Simulation summary

## Sr2PtAuN in P4/mmm
r2SCAN+SOC results
volume: 22.2 Å³/atom

## TaPd2 in Immm, -1.5% uniaxial strain along [001]
rVV10 results
volume: 16.2 Å³/atom
experiment: unstrained TaPd2 (Immm): volume 15.36 Å³/atom (diffraction)

## ZrTiPt2Si2 in P-4m2, biaxial ε∥ = -4.5%, (001) plane
sX-LDA results
calculated smallest direct gap: 1.081 eV
energy relative to the unstrained cell: 53.48 meV/atom
mean in-plane stress, positive in tension: -10.86 GPa

## MnSiO3 in R-3, +0.8% biaxial strain in the (0001) plane
OFR2 results
calculated smallest direct gap: 2.703 eV